Within DFT-HSE06, NiNb2O6 (nickel niobate) (C2/m, no. 12) is found to have a theoretical energy band gap of 4.22 eV. In experiments on NiNb2O6 (columbite-type orthorhombic, Pbcn), the band gap is 2.2 eV.
Cs2Cd2SPo2 (C2/m, no. 12) was studied in mBEEF (remark: doubtful: it includes the strain energy of another functional's geometry), where its formation enthalpy equals -0.83 eV atom⁻¹.
Within sX-LDA, Cs2MgH4 (I4/mmm, no. 139) is found to have a cell volume per atom of 17.7 Å³/atom. When Cs2MgH4 (Pnma) is measured, the volume is 23.59 Å³/atom (diffraction).
Within DFT-r2SCAN, MgCd4O5 (I4/m, no. 87) ((100) in-plane biaxial strain of +2%) is found to have a lowest Γ-point phonon frequency excluding acoustic modes (imaginary reported as negative) of -80.32 1/cm.
Within r²SCAN+rVV10, Co4AlIn2Ge (Pmmm, no. 47) ((001) in-plane biaxial strain of +4.5%) is found to have a DOS near EF (about ±0.2 eV) of 0.485 states/eV per atom, a spin polarization near the Fermi level of -12.87 %, a largest local magnetic moment (spin contribution) of 1.007 μ_B, an E_strain of 41.49 meV per atom and an avg. in-plane stress (+ = tension) of 9.955 GPa.
Within DFT-r2SCAN, Pb2CdSe2Te (P-3m1) is found to have a cell parameter a of 4.331 angstrom, a unit-cell edge length c of 10.64 angstrom, a mass per unit volume of 7.804 g/cm^3 and an average nearest-neighbor distance ⟨dNN⟩ of 3.021 angstrom.
Within DFT-HSE06, V3Mo3Sn2 (R32, no. 155) (at the lattice parameters of V3Mo3Ge2) is found to have a theoretical energy band gap of 0.00 eV.
Within DFT-PBEsol, CaNi2Ga (R-3m, no. 166) is found to have a cell volume per atom of 17.5 Å³/atom.
Within rSCAN, V2WSi2 (P4/mbm, no. 127) is found to have a cell volume per atom of 13.4 Å³/atom.
Sc2S (P4/nmm, no. 129) ((100) in-plane biaxial strain of -0.75%) was studied in DFT-PBEsol, where its DOS near EF (about ±0.2 eV) equals 0.824 states/eV per atom, its E_strain equals 0.738 meV per atom and its avg. in-plane stress (+ = tension) equals -0.877 GPa.
KCsLiVTe4 (I-4) was studied in PET-MAD-S 1.6+D3(BJ) (machine-learned potential), where its elastic stiffness coefficient c44 equals 4.53 GPa, its ν (Hill average) equals 0.322, its polycrystalline P-wave velocity equals 2.441 km s⁻¹, its polycrystalline transverse sound velocity equals 1.250 km s⁻¹ and its Debye temperature (elastic) equals 124.6 K.
NaLiS (F-43m, no. 216) was studied in DFT-PBEsol, where its CBM effective mass equals 0.33 m_e.